Calculated properties

Task: estimate the HSE06 hybrid DFT result for stannite Cu2ZnGeTe4 ((110) in-plane biaxial strain of +0.5%).
Answer: computed smallest direct gap 0.456 eV

Q: What does DFT (PBEsol) give for monoclinic ordered Cs0.5K0.5GeH3 (Pm) (in the RbKGe2H6 lattice)?
A: The computed smallest direct gap is 2.250 eV.

Q: What does HSE06+D3(BJ) give for beta-V2O5 (uniaxially strained by +3% along [010])?
A: The computed smallest direct gap is 3.033 eV.
Measurements on unstrained V2O5 (Pmmn) find a smallest direct gap of 2.3 eV (powder, diffuse reflectance).

Task: estimate the HSE06 hybrid DFT result for La2Zr2O7 pyrochlore ((001) in-plane biaxial strain of -2%).
Answer: computed smallest direct gap 5.557 eV, energy relative to the unstrained cell 11.45 meV/atom and mean in-plane stress, positive in tension -6.568 GPa

Q: What does HSE06 hybrid DFT give for trigonal ordered Mg0.5Cd0.5S (P3m1) (in the MgZnS2 lattice)?
A: The computed smallest direct gap is 3.412 eV and the hole mass (harmonic mean over directions) is 0.573 m_e.

Q: What does HSE06+D3 give for nitronium nitrate (N2O5)?
A: The computed smallest direct gap is 3.067 eV.

Task: estimate the r2SCAN+D3(BJ) result for monoclinic Mo2 S2 Se4 W1 (Cm) ((001) in-plane biaxial strain of -1.2%).
Answer: computed smallest direct gap 1.401 eV

Q: What does HSE06 hybrid DFT give for Ga2Al2NAs3 (P-4m2) (+1.5% biaxial strain in the (001) plane)?
A: The computed smallest direct gap is 1.299 eV and the median energy of the optical transitions is 5.207 eV.

Task: estimate the HSE06 hybrid DFT result for orthorhombic O6 Pd3 Zn1 (Cmmm) (-1.5% axial strain along [010] at fixed cross-section).
Answer: computed smallest direct gap 1.221 eV, median energy of the optical transitions 4.786 eV, energy relative to the unstrained cell 3.147 meV/atom and uniaxial stress, positive in tension -5.786 GPa

Task: estimate the DFT-LDA result for orthorhombic Mg1 O4 Y2 (Cmce).
Answer: computed smallest direct gap 4.004 eV

Q: What does PBE0 give for monoclinic Cu1 Fe1 O4 Sr2 (C2/m) (pressurized to 4.5 GPa)?
A: The computed smallest direct gap is 3.308 eV and the largest spin moment on one atom is 2.631 μB.

Task: estimate the PBE0 result for tetragonal zircon BiVO4 (I41/amd) (-1.2% biaxial strain in the (001) plane).
Answer: computed smallest direct gap 4.323 eV

Task: estimate the DFT-LDA result for rhombohedral Mg7 S5 Se1 Te1 (R3m) (remark: doubtful: the gap is so narrow that the bands may be crossed or inverted).
Answer: computed smallest direct gap 0.968 eV

Q: What does DFT-LDA give for MgNa2SiSe4 (I-42m)?
A: The computed smallest direct gap is 1.792 eV.

Q: What does HSE06 hybrid DFT give for trigonal Pb1 S6 Sr5 (P-31m)?
A: The computed smallest direct gap is 3.535 eV and the hole mass (harmonic mean over directions) is 0.604 m_e.

Q: What does HSE12s give for YCuSe2 (C2/m)?
A: The computed smallest direct gap is 2.237 eV and the hole mass (harmonic mean over directions) is 0.604 m_e.

Task: estimate the B3LYP result for trigonal ordered Cd0.25Mg0.75S0.625Te0.375 (P3m1) ((0001) in-plane biaxial strain of +0.5%).
Answer: computed smallest direct gap 1.772 eV

Q: What does DD-RSH-CAM give for hexagonal SrNiO3?
A: The computed smallest direct gap is 4.384 eV.

Q: What does HSE06 hybrid DFT give for Be4Zn2Se5Te (P3m1) (+0.5% biaxial strain in the (0001) plane)?
A: The computed smallest direct gap is 2.877 eV, the energy relative to the unstrained cell is 0.372 meV/atom and the mean in-plane stress, positive in tension is 0.749 GPa.

Q: What does PBEsol+D3(BJ) give for ZnGaF5 (Immm) (+1.5% uniaxial strain along [100])?
A: The computed smallest direct gap is 4.068 eV.

Q: What does DFT (PBEsol) give for tetragonal Ba1 N2 Zr1 (I-42d)?
A: The computed smallest direct gap is 2.194 eV.
In the lab, Ba1 N2 Zr1 (P4/nmm) shows a smallest direct gap of 1.99 eV (298 K, diffuse reflectance).

Q: What does HSE06 hybrid DFT give for beta-BeO (uniaxially strained by -2% along [100])?
A: The computed smallest direct gap is 9.270 eV, the hole mass (harmonic mean over directions) is 1.310 m_e, the energy relative to the unstrained cell is 2.686 meV/atom and the uniaxial stress, positive in tension is -5.732 GPa.
In experiments on unstrained BeO (wurtzite, P63mc), the band gap is 10.5 eV (approximate value).

Task: estimate the RS-DDH result for orthorhombic ordered In0.75Al0.25P0.75As0.25 (Pmm2).
Answer: computed smallest direct gap 1.359 eV

Task: estimate the HSE06+D3 result for monoclinic C14H8O2 (P2_1/c) (pressurized to 1.5 GPa).
Answer: computed smallest direct gap 3.377 eV